{"formula": "O9 Si2 V2", "sg": "C2/c", "xc": "r²SCAN", "volume [Å³/atom]": 12.2}
{"formula": "HfZrGe4", "sg": "P-1", "xc": "BEEF-vdW", "volume [Å³/atom]": 18.4}
{"formula": "Cu1 H2 K1", "sg": "I-42d", "xc": "HSE06", "volume [Å³/atom]": 13.7}
{"formula": "Ca3LaBi3", "sg": "R3c", "xc": "r²SCAN+rVV10", "volume [Å³/atom]": 32.5}
{"formula": "Cs1 Ni2 P2", "sg": "I4/mmm", "xc": "GGA-PBE", "volume [Å³/atom]": 21.4}
{"formula": "Li1 N2 Pa1", "sg": "Fm-3m", "xc": "r²SCAN+rVV10", "volume [Å³/atom]": 10.7}
{"formula": "Lu2 Pt1 Y1", "sg": "Pnma", "xc": "BEEF-vdW", "volume [Å³/atom]": 26.5}
{"formula": "Al9 Ba4 Sr2", "sg": "R-3m", "xc": "r²SCAN", "volume [Å³/atom]": 28.6}
{"formula": "Si3As2I3", "sg": "P312", "xc": "HSE06+D3", "volume [Å³/atom]": 31.8}
{"formula": "P2 Ru1 Tc1 Th1", "sg": "I-4m2", "xc": "r²SCAN", "volume [Å³/atom]": 16.9}
{"formula": "ZrCuAu2", "sg": "Fm-3m", "xc": "r²SCAN", "volume [Å³/atom]": 17.2}
{"formula": "Mg3ZnTe4", "sg": "P-43m", "xc": "BEEF-vdW", "volume [Å³/atom]": 35.9}
{"formula": "indium oxide chloride (InOCl)", "sg": "P4/nmm", "xc": "HSE06+D3", "volume [Å³/atom]": 15.2}
{"formula": "Ge1 O3 Sn1", "sg": "P212121", "xc": "HSE06+D3", "volume [Å³/atom]": 16.7}
{"formula": "Ac2 Pt1", "sg": "Pnma", "xc": "r²SCAN", "volume [Å³/atom]": 39.5}
{"formula": "sulvanite-type copper tantalum sulfide", "xc": "r²SCAN", "volume [Å³/atom]": 20.7}
{"formula": "Ir1 P1 Te1", "sg": "Pca21", "xc": "HSE06+D3", "volume [Å³/atom]": 17.7}
{"formula": "B1 La1 Pt2", "sg": "P6222", "xc": "r²SCAN", "volume [Å³/atom]": 17.8, "measured": "volume 17.38 Å³/atom (diffraction)"}
{"formula": "tetragonal samarium orthovanadate", "sg": "I41/amd", "xc": "r²SCAN", "volume [Å³/atom]": 14.1, "measured": "volume 13.89 Å³/atom (diffraction)"}
{"formula": "CsCl-type neptunium monoarsenide", "sg": "Pm-3m", "xc": "r²SCAN", "volume [Å³/atom]": 23.0, "measured": "NpAs (Fm-3m): volume 24.67 Å³/atom (diffraction)"}
{"formula": "sodium metabismuthate (NaBiO3)", "sg": "Cmcm", "xc": "r²SCAN", "volume [Å³/atom]": 13.2, "measured": "NaBiO3 (R-3): volume 14.30 Å³/atom (diffraction)"}
{"formula": "Pt3 Zn1", "sg": "P2/m", "xc": "r²SCAN", "volume [Å³/atom]": 14.8, "measured": "Pt3 Zn1 (Pm-3m): volume 14.75 Å³/atom (diffraction)"}
{"formula": "Ac2 Bi1 I2", "sg": "P-3m1", "xc": "vdW-DF3-opt2", "volume [Å³/atom]": 43.0}
{"formula": "Pt1 Rh2 Te2", "sg": "Cmcm", "xc": "r²SCAN", "volume [Å³/atom]": 18.6}
{"formula": "Pb1 Pt3 Rb2 Tl4", "sg": "P6/mmm", "xc": "r²SCAN", "volume [Å³/atom]": 39.1}
{"formula": "Nb2 Sn5", "sg": "P4/mbm", "xc": "r²SCAN+rVV10", "volume [Å³/atom]": 22.3}
{"formula": "As2 Cs1 Pt2", "sg": "I4/mmm", "xc": "r²SCAN+rVV10", "volume [Å³/atom]": 25.4}
{"formula": "Cl7 In1 Pb1", "sg": "C2/m", "xc": "r²SCAN+rVV10", "volume [Å³/atom]": 27.5}
{"formula": "RaSrO2", "sg": "Fd-3m", "xc": "r²SCAN", "volume [Å³/atom]": 20.2}
{"formula": "Be2 Y1", "sg": "P6/mmm", "xc": "r²SCAN", "volume [Å³/atom]": 16.8}
{"formula": "CuBeBr3", "sg": "Pmna", "xc": "r²SCAN+rVV10", "volume [Å³/atom]": 24.7}
{"formula": "Ca1 Cl6 Ti1", "sg": "R-3", "xc": "rev-vdW-DF2", "volume [Å³/atom]": 24.6}